* Ga2PdLi (space group Fm-3m, no. 225), +2.4% (001) biaxial strain: AM05 lowest zone-center optical phonon frequency (negative if imaginary) 135.4 cm⁻¹
* SrRuO3 (space group I4/mcm): PBEsol total magnetic moment per atom 0.32 μ_B/atom [experimental value: SrRuO3 (Pnma): saturation moment per atom = 0.32 μB]
* K2ClBr (space group R-3m), +0.5% biaxial strain in the (0001) plane: AM05 m_h* (harmonic average over directions) 1.835 m₀, elastic strain energy 0.130 meV/atom, mean in-plane normal stress in the tension-positive convention 0.117 GPa
* ordered CuCl0.5I0.5 (space group Amm2, no. 38): rev-vdW-DF2 V/N 20.6 Å³ per atom
* A15 V3Au (space group Pm-3n): PBE volumetric mass density 10.06 g cm⁻³, avg. NN distance r_NN 2.507 angstrom, cell parameter a 4.870 angstrom, mean V-site bond distance (CN = 14) 2.830 angstrom [experimental value: a = 4.883 Å (A15)]
* ordered Hf0.75Zr0.25O2 (space group C2/m, no. 12), -3% (001) biaxial strain: LAK m_h* (harmonic average over directions) 2.696 m₀, elastic strain energy 23.74 meV/atom, mean in-plane normal stress in the tension-positive convention -9.949 GPa
* MoTaSe4 (space group P-3m1, no. 164), under biaxial strain of +1.5% in the (0001) plane, other dimensions fixed: PBE+D3(BJ) elastic strain energy 5.739 meV/atom, mean in-plane normal stress in the tension-positive convention 3.071 GPa
* Ru2Ta4C3N3 (space group P-62m, no. 189), +1.5% (10-10) biaxial strain: PBEsol (remark: doubtful) density of states within about 0.4 eV of the Fermi energy 0.557 states/eV per atom
* NiSrBO4 (space group Ccc2, no. 37): r²SCAN total magnetic moment per atom 0.00 μ_B/atom
* VZr4C5 (space group R-3m, no. 166): PET-MAD-S 1.6 (machine-learned potential) lowest zone-center optical phonon frequency (negative if imaginary) 108.8 cm⁻¹
* WO3 (space group Pm-3m), -1.5% uniaxial strain along [110], other dimensions held: PBE (remark: without LO-TO splitting) ω_max(Γ) 606 cm⁻¹
* CdMn3Se4 (space group P3m1), +2.4% biaxial strain in the (0001) plane, other dimensions held: optB86b-vdW+U total magnetic moment per atom 1.88 μ_B/atom
* CuNi6Co (space group P4/mmm, no. 123), uniaxial strain ∥ [001]: -0.8%: PBEsol density of states within about 0.2 eV of the Fermi energy 1.171 states/eV per atom, spin polarisation of the electronic states near the Fermi level -71.75 %, largest single-site spin moment (m_max) 1.826 μ_B, elastic strain energy 0.489 meV/atom
* Ta3Mn3Al2 (space group R3m): PBE (remark: doubtful) formation energy per atom -0.13 eV atom⁻¹
* PdCoFe6 (space group Amm2, no. 38): r²SCAN total magnetic moment per atom 2.38 μ_B/atom
* Pt3NiCu8 (space group Pmmm), +1.5% uniaxial strain along [100], other dimensions held: PBEsol density of states within about 0.4 eV of the Fermi energy 0.613 states/eV per atom, elastic strain energy 1.885 meV/atom, uniaxial stress (tension positive) 3.575 GPa
* As3Al2B3N8 (space group Pmm2, no. 25): PBE+D3(BJ) density of states within about 0.4 eV of the Fermi energy 0.254 states/eV per atom
* NaSb (space group P2_1/c, no. 14): RPBE calculated VBM–CBM gap 0.43 eV [experimental value: band gap = 0.8 eV (monoclinic, approximate)]
* In3GaSe3S (space group P3m1): PBE+D3(BJ) V/N 27.2 Å³ per atom
* LuIn3 (space group Pm-3m): PBE ⟨v_F⟩ 7.625 10⁵ m/s, polycrystalline shear modulus in the Voigt-Reuss-Hill approximation 23.10 GPa, Young's modulus E in the Hill approximation 60.60 GPa, elastic modulus C11 82.04 GPa, elastic modulus C12 39.45 GPa, elastic modulus C44 24.38 GPa
* lanthanum lutetium oxide (LaLuO3) (space group P3m1, no. 156): PBE+D3(BJ) calculated minimum direct band gap 4.508 eV [experimental value: LaLuO3 (Pnma): optical gap = 5.6 eV (at an unstated temperature, on a single crystal)]
* Ni5Pd3 (space group I4/mmm), -1% biaxial strain in the (001) plane: MEAM (force field) elastic strain energy 1.674 meV/atom, mean in-plane normal stress in the tension-positive convention -2.163 GPa
* Mg10GeBi (space group C2, no. 5), +1.6% (001) biaxial strain: r²SCAN density of states within about 0.4 eV of the Fermi energy 0.413 states/eV per atom
* InYN2 (space group P4/mmm, no. 123), same cell size and shape as YScN2: r²SCAN calculated VBM–CBM gap 0.20 eV